HfCo2NiSi5 [P3m1] by GGA-PBEsol -> DOS within ~0.4 eV of EF 0.381 states/eV per atom
stannite-type Cu2HgSnTe4, silicon replacing copper, 1 in 8 by r²SCAN -> length of lattice vector a 6.294 angstrom, lattice parameter c 12.57 angstrom, ⟨d⟩ from the doped site to its 4 NNs 2.710 angstrom, ΔV_atom/V_atom 2.763 %
ZrS2Br2 [P-1], 2D sheet, 2 layers by rVV10 -> electron effective mass 3.11 m_e
Ti5Si [R32] by DFT-LDA -> DOS within ~0.2 eV of EF 0.964 states/eV per atom
TaOCl2Br [C2/m], sulfur replacing chlorine (2-fold site), 1 in 12 by RS-DDH -> computed largest spacing between adjacent energy levels near the Fermi level 3.097 eV, computed E_gap (HOMO-LUMO) 3.097 eV, net spin magnetisation per cell 1 μB, highest spin moment of any atom 0.552 μB
Mo4S2Se5Te [Pm], neutral Se-on-S antisite (site 2 of 2), 24-atom cell, from the pure elements by HSE06+D3(BJ) (remark: doubtful: it includes the strain energy of another functional's geometry) -> E_f 0.3 eV
SmZn2Al2 [I4/mmm], neutral antisite aluminum on the samarium sublattice, 25-atom cell by GGA-PBEsol (remark: not the ground state) -> DOS within ~0.4 eV of EF 1.565 states/eV per atom, spin polarisation in the vicinity of the Fermi level 75.92 %, net spin magnetisation per cell 23.12 μB, highest spin moment of any atom 5.581 μB
CuCd2GaS4 [I-42m] by HSE -> electron effective mass 0.18 m_e
SiBi3O7 [P6_3], neutral vacancy on the oxygen sublattice (1-fold site), 44-atom cell, from the pure elements by DFT-LDA (remark: doubtful: it includes the strain energy of another functional's geometry) -> E_f 2.9 eV
Zr6FeBi2 [P31m], neutral vacancy on the zirconium sublattice (14-fold site), 27-atom cell, from the pure elements by r²SCAN+SOC (remark: doubtful: it includes the strain energy of another functional's geometry) -> E_f 2.8 eV
As2SSe2 [P-1], neutral antisite sulfur on the arsenic sublattice (next to 3 Se), 50-atom cell, from the pure elements by r²SCAN+D3(BJ) (remark: doubtful: it includes the strain energy of another functional's geometry) -> E_f 0.9 eV
In4BSb5 [Cm], cadmium replacing indium (site 1 of 2), 1 in 12 by r²SCAN -> substitution energy E_sub 0.5 eV
B11 TiAu [P4/nmm], magnesium replacing gold, 1 in 16 by GGA-PBEsol -> DOS within ~0.4 eV of EF 0.596 states/eV per atom
ZrTi3NbN5 [R3m], neutral antisite niobium on the zirconium sublattice, 40-atom cell, from the pure elements by r²SCAN (remark: doubtful: the cells may differ in a second way, such as a distortion that only some of them made, so their differences needn't come from the stated change) -> E_f 1.1 eV
FeAl [Pm-3m] by r²SCAN+SOC -> DOS within ~0.4 eV of EF 1.029 states/eV per atom, highest spin moment of any atom 0.868 μB, highest atom-resolved orbital moment mL in absolute value 0.047 μB; vs experiment: ordered moment = 0 μB (for Fe)
Hg3Zn2Te5 [I-4m2] by GGA-PBEsol -> lowest zone-center optical phonon frequency (negative if imaginary) 20.11 cm-1
Ba3MoO6 [R-3], sulfur replacing oxygen (site 1 of 2), 1 in 24 by HISS -> computed largest spacing between adjacent energy levels near the Fermi level 3.700 eV, computed E_gap (HOMO-LUMO) 3.700 eV
PdNiAgIn2 [P3m1], gold replacing palladium (next to 6 Ag, 2 In and 3 Ni), 1 in 6 by GGA-PBEsol -> DOS within ~0.4 eV of EF 0.480 states/eV per atom
CdHgZnS3 [P21], (100) surface, 12.0 Å film by GGA-PBEsol -> γ_surf 0.3 J m⁻²
CrMn2Al [P4/mmm] by MACE-MPA-0 (machine-learned potential) -> bulk elastic modulus 135 GPa
Ti4Mo [P-1], neutral vacancy on the titanium sublattice (next to 4 Mo and 10 Ti), 30-atom cell by MS-B86bl -> DOS within ~0.4 eV of EF 1.340 states/eV per atom
CeMn2Si2 [I4/mmm] by optPBE-vdW -> DOS within ~0.4 eV of EF 1.521 states/eV per atom, spin polarisation in the vicinity of the Fermi level 9.25 %, highest spin moment of any atom 1.767 μB
Nb [Fd-3m], (111) surface, 6.6 Å film by r²SCAN -> DOS within ~0.2 eV of EF 0.833 states/eV per atom
BaPbHf2O6 [Imm2] by DFT-LDA (remark: doubtful) -> directional harmonic mean hole mass ⟨1/mh*⟩⁻¹ 1.225 m_e
SrBe2PAs [I4mm] by GGA-PBEsol -> E_form -0.7 eV per atom
La8AuZn2(100) [C2/m], 9.0 Å film by r²SCAN -> average nearest-neighbor distance 3.062 angstrom, distance between the top and bottom atomic planes of the slab 7.011 angstrom, shortest nearest-neighbor distance 2.955 angstrom
Hg2Mo2O7 [P2/c], zinc replacing mercury, 1 in 8 by r²SCANh -> computed largest spacing between adjacent energy levels near the Fermi level 2.979 eV, computed E_gap (HOMO-LUMO) 2.979 eV
AgCrTiS4 [P2], tantalum replacing titanium (site 2 of 2), 1 in 4 by r²SCAN+rVV10 -> net spin magnetisation per cell 11 μB, highest spin moment of any atom 2.788 μB
FrAg2CuSe2 [C2/m], Pb substituting for Ag, 1 in 8 by PBEsol+U -> net spin magnetisation per cell 0.999 μB, highest spin moment of any atom 0.218 μB
RuNiCu [P3m1], iridium replacing ruthenium, 1 in 9 by optB86b-vdW -> DOS within ~0.4 eV of EF 1.204 states/eV per atom
K3Ag3As2 [R-3m] by r²SCAN (remark: doubtful: two programs disagree under PBEsol) -> volume 28 Å³ per atom; vs experiment: volume = 27.64 Å³/atom (diffraction)
PtZn7Ag [Fmm2] by PET-OMat-S (machine-learned potential) -> volume 15 Å³ per atom